Calculated properties

formula & space group & case & functional & remark & result & experiment \\
\hline
BaLaAgS3 & Cmcm & -1.5% uniaxial strain along [001] & MACE-MPA-0 (machine-learned potential) & without LO-TO splitting & highest-frequency Γ mode without LO–TO splitting 264 cm-1 & - \\
Mg2SnTi & P4/mmm & - & DFT-PBEsol & - & volume 19.4 Å^3/atom & - \\
AsBaMn & P4/nmm & on the lattice of BaMnP & DFT-r2SCAN & doubtful; without LO-TO splitting & highest-frequency Γ mode without LO–TO splitting 280 cm-1 & - \\
CsKAg2O4 & C2 & - & DFT (LDA) & doubtful: it includes the strain energy of another functional's geometry & E_mix (ref. CsAgO2 and KAgO2, both C2/c) 21.95 meV per atom & - \\
As2Ga3InP2 & P3m1 & - & PET-OMat-S (machine-learned potential) & - & volume 23.7 Å^3/atom & - \\
AgAu2Zn & P4mm & - & DFT-r2SCAN & - & calculated Eg 0.00 eV & - \\
CuIrNi & P3m1 & - & PBEsol+SOC & - & average DOS within approximately ±0.2 eV of the Fermi level 1.191 states/eV per atom; largest on-site spin moment 0.434 Bohr magnetons; maximum absolute site-resolved orbital moment m_orb 0.048 Bohr magnetons & - \\
GeO4Si & I41md & - & SCAN+rVV10 & doubtful: it includes the strain energy of another functional's geometry & enthalpy of formation -2.45 eV/atom & - \\
In5P4Sb & I-4m2 & - & GFN1-xTB (tight binding) & - & volume 27.9 Å^3/atom & - \\
RhTa3 & Pm-3n & - & r2SCAN-L & - & volume 17.2 Å^3/atom & - \\
In5AlP4Sb2 & P3m1 & -1.5% uniaxial strain along [1-100] & DFT-HSE06 & - & calculated Eg 0.00 eV & - \\
AgPd & Pmmn & - & r2SCAN-L & - & average DOS within approximately ±0.2 eV of the Fermi level 0.566 states/eV per atom & - \\
ClF4NO & I4cm & at 3 GPa & r2SCAN+D3(BJ) & - & volume 12.6 Å^3/atom & - \\
CuN2S2Sc3 & P-4m2 & - & DFT-PBEsol & - & enthalpy of formation -1.42 eV/atom & - \\
BaCuIr2 & R3m & - & DFT-r2SCAN & - & lowest ω_opt(Γ) (< 0 if imaginary) 48.55 cm-1 & - \\
MgLa2SnO6 & R-3 & - & B3LYP & without LO-TO splitting & highest-frequency Γ mode without LO–TO splitting 662 cm-1 & MgLa2SnO6 (P21/c): highest zone-centre phonon = 668.6 cm⁻¹ (powder, Raman) \\
SrMnCoP2 & I-4m2 & - & DFT-HSE06 & without LO-TO splitting & highest-frequency Γ mode without LO–TO splitting 441 cm-1 & - \\
KAu & P-6m2 & - & PBEsol on HSE06 bands+SOC & - & directionally averaged electron mobility at 300 K 65.42 cm²/(V s); electron mobility perpendicular to the c axis at 300 K 37.62 cm²/(V s); μn (∥ c, T = 300 K) 121.0 cm²/(V s) & - \\
BaF6NbTa & P312 & - & DFT-PBEsol & - & electron effective mass 0.29 m0 & - \\
Al2As3In2P & C2/m & +3.6% biaxial strain in the (001) plane, other dimensions held & CHGNet 0.3.0 (machine-learned potential) & - & strain energy per atom 24.16 meV per atom; mean in-plane stress σ∥ (positive = tensile) 4.299 GPa & - \\
Cd4SeSn2Te5 & P3m1 & - & DFT-PBEsol & - & calculated Eg 0.00 eV & - \\
Nb4W5 & C2/m & - & DFT-PBEsol & - & Debye characteristic temperature from elastic data 344.3 K & - \\
SSe5Zn6 & P31m & - & PET-OMat-S (machine-learned potential) & - & volume 23.0 Å^3/atom & - \\
Ba2SrWO6 & C2/m & - & SCAN+rVV10 & - & volume 15.7 Å^3/atom & - \\